First-principles data

According to r2SCAN, rhombohedral thallium arsenic selenide (#160) has an isotropic shear modulus of 5.24 GPa, an E (polycrystalline average) of 14.4 GPa, a polycrystalline Poisson's ratio ν of 0.371, an elastic tensor component C11 of 24.6 GPa, an elastic tensor component C12 of 14.6 GPa and an elastic tensor component C13 of 15.7 GPa. When Tl3AsSe3 (R3m) is measured, the C11 is 33.9 GPa (acoustic velocity).